First-principles data

When CaTa<sub>6</sub>O<sub>12</sub> (Imm2) is calculated with DFT (r2SCAN), the density is 9.29 g/cm³, the energy above competing phases is -24 meV/atom, the cohesive energy is 7.38 eV/atom and the states at Fermi level is 0.14 per eV per atom.
When Cd<sub>4</sub>BeSe<sub>5</sub> (I-4) is calculated with derived from AMSET without the carriers' screening of phonons (r2SCAN's bands fitted to HSE06's, with spin-orbit coupling), and from the phonons' Boltzmann equation (r2SCAN+rVV10), the peak figure of merit with electrons at 600 K for the lattice scaled from 300 K is 0.12.
When ε-Cu<sub>3</sub>Sn (Pmmn) is calculated with r2SCAN+rVV10, the shear modulus is 48 GPa and the Young's modulus is 129 GPa. When it is measured, the shear modulus is 46.7 GPa (ultrasonic pulse-echo) and the Young's modulus is 108.3 GPa (293 K, static compression test).
We ran DFT (r2SCAN) on K3V5O14 (P31m) and found that its shear modulus is 21 GPa and its Young's modulus is 54 GPa.
We ran DFT (r2SCAN) on Sc<sub>2</sub>CSb (R-3m) and found that its volume is 18.1 Å³ per atom.
We ran DFT (r2SCAN) on NaCaNi2H6 (Fm-3m) and found that its formation energy is -0.39 eV per atom.
When sulvanite Cu<sub>3</sub>VS<sub>4</sub> (P-43m) is calculated with r2SCAN+rVV10, the density is 4.04 g/cm³, the energy above competing phases is -98 meV/atom and the cohesive energy is 4.40 eV/atom. Experimentally, it has a density of 4 g/cm³ (sulvanite, specific gravity).
We ran r2SCAN+rVV10 on C<sub>2</sub>O<sub>2</sub>F<sub>6</sub> (C2) and found that its shear modulus is 5 GPa and its Young's modulus is 13 GPa.
When BaPt (Fm-3m) is calculated with HSE06, of the electrons alone, at long wavelengths, the birefringence is 0.000 and the refractive index is 3.625.
We ran rev-vdW-DF2 on SnSb2Te4 (R-3m) and found that its density is 6.37 g/cm³, its energy above competing phases is -1 meV/atom and its states at Fermi level is 0.00 per eV per atom. Experimentally, it has a density of 6.493 g/cm³ (trigonal, calculated from lattice parameters).
When Li2Mg12ScAlO16 (R-3m) is calculated with r2SCAN+rVV10, the shear modulus is 125 GPa and the Young's modulus is 299 GPa.
When LaSi<sub>2</sub> (P4<sub>2</sub>/mmc) is calculated with isotropic Eliashberg theory in r2SCAN, the superconducting temperature by isotropic Eliashberg theory is 3.8 K. Experiment gives LaSi2 (tetragonal, I41/amd) a superconducting temperature of 2.3 K.